Computed values

GW (G₀W₀@r²SCAN) predicts that Ta$_2$FePtSn$_2$ in I$\bar{4}$2d has a theoretical minimum vertical gap between the valence and conduction bands of 1.17 eV, a theoretical SOC-corrected band gap of 0.93 eV and a theoretical minimum direct band gap with spin-orbit coupling of 1.13 eV. evGW0 gives KAg$_2$SbS$_4$ in I$\bar{4}$2m (on the r2SCAN+rVV10 structure) a theoretical minimum vertical gap between the valence and conduction bands of 2.69 eV. G₀W₀@HSE06 gives Ba3Sr2Ti5O15 in C2/m (on the r2SCAN structure) a theoretical minimum vertical gap between the valence and conduction bands of 3.71 eV. When Ba0.6Sr0.4TiO3 (alloy, Pm-3m) is measured, the smallest direct gap is 3.55 eV (film, optical transmission). GW (G₀W₀@r²SCAN) predicts that tetragonal LaOF in P4/nmm has a theoretical minimum vertical gap between the valence and conduction bands of 7.18 eV, a theoretical SOC-corrected band gap of 7.06 eV and a theoretical minimum direct band gap with spin-orbit coupling of 7.18 eV. HSE06+D3 gives FeV$_2$O$_4$ in Fd$\bar{3}$m (remark: D3 may have made this false) a theoretical minimum vertical gap between the valence and conduction bands of 2.27 eV. GW (G₀W₀@r²SCAN) gives LuCuO$_2$ in R$\bar{3}$m a theoretical minimum vertical gap between the valence and conduction bands of 4.30 eV, a VBM quasiparticle weight Z of 0.70, a quasiparticle weight at the conduction band minimum of 0.76, a theoretical SOC-corrected band gap of 4.00 eV and a theoretical minimum direct band gap with spin-orbit coupling of 4.27 eV. GW (G₀W₀@r²SCAN) gives LaCuO$_3$ in Ama2 a theoretical minimum vertical gap between the valence and conduction bands of 2.38 eV, a VBM quasiparticle weight Z of 0.69, a quasiparticle weight at the conduction band minimum of 0.69, a theoretical SOC-corrected band gap of 2.17 eV and a theoretical minimum direct band gap with spin-orbit coupling of 2.36 eV. HSE06 predicts that CdPa4O10 in I4/m has a theoretical minimum vertical gap between the valence and conduction bands of 0.33 eV. G₀W₀@HSE06 predicts that KCu3S2 in C2/m (on the r2SCAN structure) has a theoretical minimum vertical gap between the valence and conduction bands of 1.99 eV. Measurements on it find a band gap of 1.46 eV (powder, UV-vis absorption). HSE06 predicts that RbTeF$_6$ in R$\bar{3}$m has a theoretical minimum vertical gap between the valence and conduction bands of 1.59 eV and a theoretical SOC-corrected band gap of 1.58 eV. G₀W₀@PBE predicts that tetragonal silver indium sulfide (on the r2SCAN structure) has a theoretical minimum vertical gap between the valence and conduction bands of 1.44 eV. Measurements on it find a band gap of 1.9 eV (chalcopyrite, direct, at unspecified low temperature, electroreflectance). GW (G₀W₀@HSE06) predicts that Ag$_2$HgSnSe$_3$S in Cm has a theoretical minimum vertical gap between the valence and conduction bands of 0.92 eV, a theoretical SOC-corrected band gap of 0.89 eV and a theoretical minimum direct band gap with spin-orbit coupling of 0.91 eV. GW (G₀W₀@HSE06) predicts that Ag$_2$HgSnS$_4$ in I$\bar{4}$2m has a theoretical minimum vertical gap between the valence and conduction bands of 1.36 eV, a theoretical SOC-corrected band gap of 1.32 eV and a theoretical minimum direct band gap with spin-orbit coupling of 1.32 eV. Measurements on Ag2HgSnS4 (orthorhombic) find a band gap of 1.45 eV (77 K). Measurements on Ag2HgSnS4 (wurtzite-stannite, Pmn21) find a band gap of 1.32 eV. G₀W₀@HSE06 gives HoNiSb in F-43m (on the r2SCAN structure) (remark: 4f levels left out) a theoretical minimum vertical gap between the valence and conduction bands of 1.58 eV. HSE06 predicts that BaLa2CoS5 in I4/mcm has a theoretical minimum vertical gap between the valence and conduction bands of 2.50 eV. GW (G₀W₀@r²SCAN) gives stannite-type CuZn$_2$GaSe$_4$ a theoretical minimum vertical gap between the valence and conduction bands of 1.94 eV, a theoretical SOC-corrected band gap of 1.90 eV and a theoretical minimum direct band gap with spin-orbit coupling of 1.90 eV. HSE06 gives MnAsF2 in P21/m, No. 11 a theoretical minimum vertical gap between the valence and conduction bands of 1.36 eV. MS2 predicts that inverse spinel magnesium indium sulfide in Imma has a theoretical minimum vertical gap between the valence and conduction bands of 1.49 eV. GW (G₀W₀@r²SCAN) gives Rb2ThF6 in P-62m, No. 189 a theoretical minimum vertical gap between the valence and conduction bands of 10.81 eV, a theoretical SOC-corrected band gap of 10.70 eV and a theoretical minimum direct band gap with spin-orbit coupling of 10.78 eV. HSE06 predicts that CsLaFeS$_3$ in P2$_1$/m has a theoretical minimum vertical gap between the valence and conduction bands of 2.37 eV. GW (G₀W₀@HSE06) gives Ba$_2$Cu$_2$HfSe$_5$ in C2/m a theoretical minimum vertical gap between the valence and conduction bands of 1.36 eV, a theoretical SOC-corrected band gap of 1.09 eV and a theoretical minimum direct band gap with spin-orbit coupling of 1.33 eV. G₀W₀@r²SCAN, plus r²SCAN's shift by spin-orbit coupling gives K3Cu3Th2S7 in Cmcm (on the r2SCAN structure) a theoretical minimum vertical gap between the valence and conduction bands of 2.66 eV. In experiments on it, the optical gap is 2.49 eV (at an unstated temperature, by optical spectroscopy). G₀W₀@PBE gives NaBa$_2$Cu$_3$S$_5$ in C2/m (on the r2SCAN structure) a theoretical minimum vertical gap between the valence and conduction bands of 2.51 eV. r²SCAN+rVV10 gives RbLiCuBr4 in P-1 a theoretical minimum vertical gap between the valence and conduction bands of 0.73 eV.